## hexagonal zirconium digermanide (ZrGe2) (space group P6222, no. 180)
MS1 results
volume: 17.9 Å3/atom
observed: ZrGe2 (Cmcm): volume = 17.78 Å³/atom (diffraction)

## orthorhombic Ba2 Cd4 Co1 Ir1 (space group Amm2, no. 38)
DFT-PBEsol results
volume: 24.4 Å3/atom

## Ni4Sn3Sb (space group Cm)
SG4 results
volume: 16.7 Å3/atom

## monoclinic Al1 Bi2 Ga5 In2 P6 (space group Pm, no. 6)
DFT-PBEsol results
volume: 24.1 Å3/atom

## hexagonal Mo1 Ni7 (space group P-6m2, no. 187), -1% biaxial strain parallel to (0001)
DFT (LDA) results
volume: 10.5 Å3/atom

## monoclinic As2 O9 S2 (space group P21/c, no. 14)
rVV10 results
volume: 13.9 Å3/atom
observed: volume = 14.13 Å³/atom (diffraction)

## monoclinic C12H8AgN5O3 (space group C2, no. 5)
rVV10 results
volume: 10.8 Å3/atom
observed: volume = 11.46 Å³/atom (293 K, diffraction)

## Pb7Si (space group P-4m2)
DFT-r2SCAN results
volume: 38.8 Å3/atom

## monoclinic Ag1 Cs1 S3 (space group C2/c, no. 15), +1% biaxial strain parallel to (001)
PET-OMat-S (machine-learned potential) results
volume: 31.2 Å3/atom

## rhombohedral As3 Ga8 Sb5 (space group R3m, no. 160)
MACE-MPA-0 (machine-learned potential) results
volume: 27.6 Å3/atom

## orthorhombic C5H5Br2N (space group Pca21, no. 29), pressure: 6 GPa
r2SCAN+D3(BJ) results
volume: 10.4 Å3/atom
observed: C5H5Br2N (Pca21) at ambient pressure: volume = 13.59 Å³/atom (293 K, diffraction)

## Tl4CdHgSi2Se8 (space group P-42m)
DFT-r2SCAN results
volume: 27.7 Å3/atom

## rock-salt lanthanum monosulphide (space group Fm-3m, no. 225)
DFT (LDA) results
volume: 24.0 Å3/atom
observed: volume = 25.08 Å³/atom (diffraction)

## tetragonal Co2 Ge2 La1 (space group I4/mmm, no. 139)
PET-OMat-S (machine-learned potential) results
volume: 17.3 Å3/atom

## hexagonal Si1 Sn1 (space group P63mc, no. 186), +2% biaxial strain parallel to (0001)
DFT-r2SCAN results
volume: 28.1 Å3/atom

## CoNiCuAl2 (space group P3m1), at 12 GPa
DFT-r2SCAN results
volume: 12.1 Å3/atom

## rhombohedral Bi1 Cl6 K1 (space group R-3m, no. 166)
DFT-PBEsol results
volume: 33.0 Å3/atom

## trigonal Co1 Pd2 Pt1 Si5 (space group P3m1, no. 156), uniaxial [0001] strain of +3%
DFT-PBEsol results
volume: 15.2 Å3/atom

## ScCuS2 (space group R-3m)
DFT-PBEsol results
volume: 21.2 Å3/atom
observed: ScCuS2 (P3m1): volume = 18.40 Å³/atom (diffraction)

## rhombohedral Co6 Nb4 Ta3 (space group R-3m, no. 166)
DFT-PBEsol results
volume: 13.8 Å3/atom

## cubic barium silicide, +2.4% biaxial strain parallel to (001)
DFT-r2SCAN results
volume: 26.2 Å3/atom
observed: unstrained BaSi2 (P-3m1): volume = 25.20 Å³/atom (diffraction)

## orthorhombic Ca2 Mo1 N4 Sr1 (space group Pmn21, no. 31), pressure: 2 GPa
DFT-r2SCAN results
volume: 17.0 Å3/atom

## ZrTi2Nb6 (space group C2/m)
DFT-r2SCAN results
volume: 18.3 Å3/atom

## CuPS3 (space group P1)
PET-MAD-S 1.6 (machine-learned potential) results
volume: 21.3 Å3/atom